Computed values

compound & symmetry & case & functional & remark & result & experimental value \\
\hline
Zr4CN3 & C2/m & - & DFT-PBE & - & electronic DOS in a window of about ±0.2 eV centered on the Fermi energy 0.277 states/eV per atom & - \\
lanthanum tantalum oxide (LaTaO$_4$) & I$\bar{4}$m2, tetragonal & (100) slab, t$_{film}$ = 4.0 Å & DFT-PBE & - & valence band maximum below the vacuum level 6.49 eV & - \\
magnesium tin cadmium selenide (Mg$_2$SnCdSe$_4$) & P4/mmm, tetragonal & - & DFT (LDA) & - & electronic DOS in a window of about ±0.4 eV centered on the Fermi energy 0.078 states/eV per atom & - \\
Ti$_3$Co$_3$GeSi$_2$ & P$\bar{6}$, hexagonal & Ga-on-Si substitution (next to 3 Co and 6 Ti), substituted fraction x = 1/6 & DFT-PBEsol & - & ΔE$_{sub}$ 1.28 eV & - \\
indium scandium aluminum oxide (In$_2$ScAlO$_6$) & R3, rhombohedral & - & DFT (LDA) & doubtful: it includes the strain energy of another functional's geometry & formation energy from the elements -2.71 eV per atom & - \\
Sn$_2$PtSSe$_5$ & Cm, monoclinic & - & r2SCAN+D3(BJ) & - & cell length a 6.484 Å; b 11.25 Å; c 6.068 Å; crystallographic density D$_x$ 6.449 g/cm^3; mean nearest-neighbour distance 2.507 Å; angle between the a and c axes of the conventional cell 91.39 degrees & - \\
KNi2Se2 & I4/mmm & (100) surface, 3.9 Å film & DFT-PBEsol & - & mean nearest-neighbour distance 2.442 Å; slab thickness between the outermost nuclei 3.038 Å; shortest interatomic distance 2.226 Å & - \\
Y-Pt-Bi compound YPtBi & F$\bar{4}$3m, cubic & Co-on-Pt substitution, substituted fraction x = 1/8 & DFT-r2SCAN & doubtful & ΔE$_{sub}$ 2.35 eV & - \\
HfZr$_2$GeO$_8$ & Pm, monoclinic & Sc-on-Zr substitution (site 1 of 2), substituted fraction x = 1/4 & DFT-PBEsol & - & ΔE$_{sub}$ 2.69 eV & - \\
iron nickel silicide (FeNiSi$_2$) & Pmn2$_1$, orthorhombic & (010) slab, t$_{film}$ = 10.6 Å & DFT (LDA) & doubtful & electronic DOS in a window of about ±0.2 eV centered on the Fermi energy 0.858 states/eV per atom & - \\
BaCaBi$_2$S$_4$F$_2$ & - & atomically thin sheet & DFT-PBE & - & valence band maximum below the vacuum level 5.34 eV & - \\
ordered AlSb$_{0.25}$P$_{0.75}$ & P$\bar{4}$3m, cubic & - & DFT (LDA) & doubtful: it includes the strain energy of another functional's geometry & excess enthalpy over a mechanical mixture of F$\bar{4}$3m AlP and F$\bar{4}$3m AlSb 57.92 meV/atom & - \\
niobium oxide (NbO$_2$) & C2/m, monoclinic & - & DFT-PBE & - & average volume per atom 13.8 Å³/atom & NbO2 (I41/a): volume 11.68 Å³/atom (diffraction) \\
Nb-Mo-Al compound NbMoAl$_{10}$ & R$\bar{3}$, rhombohedral & neutral Mo antisite on the Al site (next to 9 Al and 3 Nb), supercell of 48 atoms & DFT-PBEsol & - & electronic DOS in a window of about ±0.4 eV centered on the Fermi energy 0.276 states/eV per atom & - \\
barium lanthanum niobium oxide (Ba$_2$LaNbO$_6$) & C2/m, monoclinic & Cl-on-O substitution (5-fold site), 16.7% Cl doping & vdW-DF & - & theoretical widest band gap in the vicinity of the Fermi level 2.735 eV; theoretical energy gap between occupied and unoccupied states 0.000 eV & - \\
Ga$_3$Al$_2$AsSb$_4$ & Imm2, orthorhombic & (100) slab, t$_{film}$ = 8.6 Å & rSCAN & - & valence band maximum below the vacuum level 4.96 eV & - \\
gallium aluminum tin oxide (Ga$_2$Al$_2$SnO$_8$) & C2/m, monoclinic & neutral Ga vacancy, supercell of 39 atoms & r2SCAN+D3(BJ)-ATM & - & total spin magnetic moment of the cell 3 μB; largest local magnetic moment (spin contribution) 0.809 μB & - \\
Ca$_2$Sn$_2$SiGeO$_{10}$ & C2, monoclinic & - & DFT-PBEsol & - & average bond length from Si to its 4 closest atoms 1.654 Å; average bond length from Ge to its 4 closest atoms 1.762 Å & - \\
PtSeTe & P$\bar{3}$m1, trigonal & - & r2SCAN+rVV10 & - & electronic DOS in a window of about ±0.4 eV centered on the Fermi energy 0.340 states/eV per atom & - \\
SnSi4Ge5 & Cm & - & DFT-PBEsol & - & cell length a 13.22 Å; b 3.996 Å; c 9.769 Å & - \\
Ge$_2$CO$_2$ & I$\bar{4}$m2, tetragonal & - & MACE-MPA-0+D3(BJ) (machine-learned potential) & - & VRH shear modulus G 58.38 GPa; isotropic Young's modulus in the Voigt–Reuss–Hill (VRH) scheme 146.4 GPa; stiffness matrix element C11 287.0 GPa; stiffness matrix element C12 33.20 GPa; stiffness matrix element C13 60.38 GPa; stiffness matrix element C33 101.3 GPa & - \\
LiGaS2 & I-42d & (110) surface, 8.0 Å film & DFT-PBE & - & theoretical smallest valence-to-conduction band gap at the same k-point 2.760 eV & bulk LiGaS2 (orthorhombic Pna21): band gap 4.15 eV (single crystal, optical absorption) \\
cadmium manganese zinc telluride (CdMnZnTe$_3$) & Imm2, orthorhombic & (010) slab, t$_{film}$ = 4.4 Å & PET-OMat-S (machine-learned potential) & - & surface formation energy 0.21 J/m2 & - \\
Sn$_4$TeS$_3$Se$_4$ & P3m1, trigonal & atomically thin sheet, number of layers: 1 & r2SCAN+D3(BJ) & - & valence band maximum below the vacuum level 6.25 eV & - \\
Pb3ZrTi2O9 & Pmm2 & neutral O vacancy (site 2 of 6), 30-atom cell & DFT-PBE & - & theoretical widest band gap in the vicinity of the Fermi level 1.296 eV; theoretical energy gap between occupied and unoccupied states 0.804 eV & - \\
Sn2SSe3 & P21/m & - & PET-OMAD-S+D3(BJ) (machine-learned potential) & doubtful: it relaxed to a cell whose proportions differ from the given one's by over 8% & incompressibility 44 GPa & - \\
Ga$_3$Al$_3$N$_5$P & P3m1, trigonal & neutral N vacancy (site 5 of 5), supercell of 36 atoms & DFT-r2SCAN & - & average outward movement of the atoms coordinating the defect site -0.069 Å; greatest distance moved by any host atom 0.102 Å & - \\
aluminum arsenide (AlAs) & Pa$\bar{3}$, cubic & (001) slab, t$_{film}$ = 10.4 Å & DFT (LDA) & doubtful: it includes the strain energy of another functional's geometry & surface formation energy 0.68 J/m2 & - \\
orthorhombic NiSi & Pnma, orthorhombic & (100) slab, t$_{film}$ = 12.7 Å & DFT-r2SCAN & - & WF 4.89 eV & NiSi (Pnma): work function 4.82 eV \\
ordered Sc$_{0.8}$In$_{0.2}$N & Immm, orthorhombic & (010) slab, t$_{film}$ = 4.5 Å & DFT-r2SCAN & - & valence band maximum below the vacuum level 3.95 eV & - \\
cadmium oxide (CdO) & Fm$\bar{3}$m, cubic & (001) slab, t$_{film}$ = 14.1 Å & DFT-PBE & doubtful: it includes the strain energy of another functional's geometry & surface formation energy 0.47 J/m2 & CdO (Fm-3m): mean surface energy 0.5 J/m² (rough surface enthalpy from heat of dissolution of powder, heat of solution calorimetry) \\
Bi$_2$O$_2$Te & I4/mmm, tetragonal & - & DFT (LDA) & - & average volume per atom 19.4 Å³/atom & - \\